DFT results

| compound | space group | case | method | remark | result | measured |
|---|---|---|---|---|---|---|
| antifluorite dilithium oxide | - | - | PBE+D3(BJ) | - | V/N 8.0 A^3/atom | volume = 8.23 Å³/atom (diffraction) |
| Au2Ti | - | thin (001)-oriented layer, thickness of about 13 Å, with substitution of the outermost Au by Hg | LDA (VWN) | doubtful | spin polarization ratio near the Fermi energy 0.78 % | - |
| CaGa4O7 | C2/c | - | MACE-MPA-0+D3(BJ) (machine-learned potential) | - | E_form -2.31 eV per atom | - |
| L10 NiPd(110) surface | P4/mmm | 7.5-Å-thick slab | PBEsol | - | near-Fermi-level density of states (DOS, window half-width ≈ 0.2 eV) 1.689 states/eV per atom; spin polarization ratio near the Fermi energy -69.93 %; maximum spin magnetic moment on a single atom 0.842 μB | - |
| diamond cubic elemental silicon(001) surface | Fd-3m | 12.3-Å-thick slab passivated with hydrogen | HSE06 | - | electron affinity 3.61 eV | - |
| GeS2Se2Sn | P21/m | - | PBE+D3(BJ) | - | bulk modulus K 37 GPa | - |
| CMo2NTi2(100) surface | I-4m2 | 4.2-Å-thick slab | vdW-DF-C09 | - | work function φ 3.59 eV | - |
| NbS4Ti | Cmmm | N dopant on a S site (next to 2 Nb and 1 Ti), 1/16 substitution | r2SCAN | - | substitution energy 0.76 eV | - |
| lithium hydrogen fluoride (LiHF2) | R-3m | - | vdW-DF2 | - | V/N 9.0 A^3/atom | - |
| C2NbTa | P-6m2 | - | MACE-MPA-0 (machine-learned potential) | without LO-TO splitting | ω_max(Γ) 554 cm^-1 | - |
| GeS4Sb2 | R3m | Pb dopant on a Sb site (site 1 of 2), 1/8 substitution | rev-vdW-DF2 | - | unit cell dimension a 3.862 Å; lattice constant c 37.68 Å; average bond length at the dopant site (6 nearest neighbors) 2.905 Å; per-atom volume change ΔV/V_0 -0.099 % | - |
| CdSnTe2 | R-3m | neutral interstitial Sn, 28 atoms per supercell | PBEsol | - | maximum displacement of a host atom from its unrelaxed position 2.757 Å | - |